Q: What does DFT-PBEsol give for a (010) slab of bismuth(III) selenide (Bi2Se3) (space group Pnma, #62) (8.2 Å film)?
A: The calculated VBM–CBM gap is 1.23 eV.
Measurements on bulk Bi2Se3 (tetradymite type, R-3m) find a band gap of 0.28 eV.

Q: What does DFT-PBEsol give for ordered Zr0.5Ti0.5O2 (100) (space group I-4m2, #119) (7.8 Å film)?
A: The calculated VBM–CBM gap is 2.93 eV.
Experiment gives bulk Zr0.5Ti0.5O2 (alloy, Pbcn) a band gap of 3.65 eV (diffuse reflectance at room temperature).

Task: estimate the DFT-r2SCAN result for LiRh2As (110) (space group Fm-3m, #225) (8.3 Å film).
Answer: calculated VBM–CBM gap 0.00 eV

Q: What does DFT-PBEsol give for α-bismuth(III) oxide (100) (space group P2_1/c, #14) (10.8 Å film)?
A: The calculated VBM–CBM gap is 2.32 eV.
Experiment gives bulk Bi2O3 (α, monoclinic, P21/c) a band gap of 2.8 eV.